Simulation summary

Within PBEsol, a Vac_Al[0] center (site 2 of 2) in GaAl2BAs4 (space group Cm, monoclinic) (calculated in a cell of 32 atoms) is found to have a largest spin moment on one atom of 0.181 μB.

When CuV2O6 (triclinic, P-1) is measured, the ordered moment is 0.7 μB (for Cu, 0 K, powder neutron diffraction with NMR extrapolation). Within vdW-DF-C09, triclinic CuV2O6 is found to have a largest spin moment on one atom of 0.091 μB.